DFT results

GGA-PBE predicts that Pb2HfTiO6 (Pmm2, no. 25) (remark: doubtful) has a CBM effective mass of 1.18 m_0.

GGA-PBEsol predicts that CoPtNi (P3m1, no. 156) has a lattice parameter a of 2.621 Å, a lattice constant c of 6.201 Å, a D_calc of 14.08 g cm⁻³ and an average nearest-neighbor distance of 2.484 Å.

GGA-PBEsol predicts that hexagonal close-packed nickel has a DOS within ~0.2 eV of E_F of 2.065 states/eV per atom, a spin polarization ratio near the Fermi energy of -83.09 % and a highest spin magnetic moment among all atomic sites of 0.670 μ_B. In the lab, Ni (Fm-3m) shows an ordered moment of 0.6 μB (for Ni, reduced to saturation at 0 K).

rev-vdW-DF2 predicts that PtPdTeSe3 (Pc) (+3% biaxial strain in the (001) plane) has a lattice parameter a of 7.714 Å, a b of 6.143 Å, a lattice constant c of 6.032 Å, a D_calc of 7.739 g cm⁻³, an average nearest-neighbor distance of 2.489 Å and a minimum first-shell coordination distance d_min of Te of 2.584 Å.

PET-OMat-S (machine-learned potential) gives cubic lead hafnate a shear modulus (VRH average) of 87.43 GPa, a VRH Young's modulus of 223.1 GPa, a c11 of 321.0 GPa, a c12 of 88.57 GPa, a c44 of 72.16 GPa and a Voigt-Reuss-Hill Poisson ratio ν_VRH of 0.276.

LDA predicts that MnBO3 (R-3, no. 148) has a computed band gap of 0.2 eV.

GGA-PBE predicts that Sr2PtPd3As4 (Cm, no. 8) ((001) in-plane biaxial strain of -2.4%) has a DOS within ~0.2 eV of E_F of 0.446 states/eV per atom, an energy relative to the unstrained structure of 11.59 meV per atom and a mean in-plane normal stress in the tension-positive convention of -3.745 GPa.

GGA-PBE predicts that NbMoCo6 (P-6m2, no. 187) has a formation energy per atom of -0.1 eV atom⁻¹.

GGA-PBEsol predicts that Au4Ag5In3 (P3m1, no. 156) has a volume per atom of 18 Å3/atom.

RPBE gives KTlCl2 (P-3m1, no. 164) a min. optical phonon freq. at Γ (imag. as negative) of 26.78 cm^-1.

GGA-PBE gives face-centered cubic silver an incompressibility of 91 GPa. Measurements on it find a bulk modulus of 103.6 GPa (fcc, 298 K).

rigid-ion Morse (force field) gives ordered Mg0.5Zn0.5O (R3m, no. 160) (+1.2% axial strain in the [11-20] direction) a volume per atom of 12 Å3/atom.

PBE+D3(BJ) predicts that HfPtS4 (P2/m, no. 10) ((100) in-plane biaxial strain of -2.4%) has a volume per atom of 19 Å3/atom.

MACE-MPA-0 (machine-learned potential) gives CdMn2ZnSe4 (Pm, no. 6) (remark: not the ground state) an incompressibility of 45 GPa.

GGA-PBEsol predicts that ordered GeS0.2Te0.8 (Cm, no. 8) ((001) in-plane biaxial strain of +1.2%) has an energy relative to the unstrained structure of 1.440 meV per atom and a mean in-plane normal stress in the tension-positive convention of 0.885 GPa.

LAK gives orthorhombic KCNS (remark: doubtful) a reciprocal of the direction-averaged inverse hole effective mass of 1.461 m_0.

r²SCAN gives CdZnGe2O6 (R3, no. 146) (remark: doubtful) a reciprocal of the direction-averaged inverse hole effective mass of 2.563 m_0.

rev-vdW-DF2 predicts that YbGeBiCl (R3m) has a CBM effective mass of 0.23 m_0.

GGA-PBE predicts that L12 MnPt3 (Pm-3m) (at 6 GPa) has a magnetization M of 1.1 μB/atom. In experiments on MnPt3 (Pm-3m) at ambient pressure, the saturation moment per atom is 1.01 μB.

r²SCAN predicts that Cd6Se5Te (Cm, no. 8) ((010) in-plane biaxial strain of +2.25%) has a maximum first-shell Cd–neighbour separation r_max of 2.846 Å and an out-of-plane strain ε_⊥ for the (010) orientation of -2.291 %.

r2SCAN+D3(BJ) gives GeSSe (P3m1, no. 156) a volume per atom of 21 Å3/atom.

PBE+D3(BJ) gives ordered ZnS0.5Se0.5 (P-4m2, no. 115) an E − E(P63mc) of -5.14 meV per atom.

PET-MAD-S 1.6 (machine-learned potential) gives V6CN5 (P2/m, no. 10) ((001) in-plane biaxial strain of -1%) an energy relative to the unstrained structure of 2.120 meV per atom and a mean in-plane normal stress in the tension-positive convention of -3.988 GPa.

GGA-PBEsol gives CuVOTe (P4/nmm) (-1% biaxial strain in the (001) plane) a lattice parameter a of 3.553 Å, a lattice constant c of 9.485 Å, a D_calc of 7.158 g cm⁻³, an average nearest-neighbor distance of 2.299 Å, a minimum first-shell coordination distance d_min of Te of 2.663 Å and a maximum first-shell Te–neighbour separation r_max of 2.663 Å.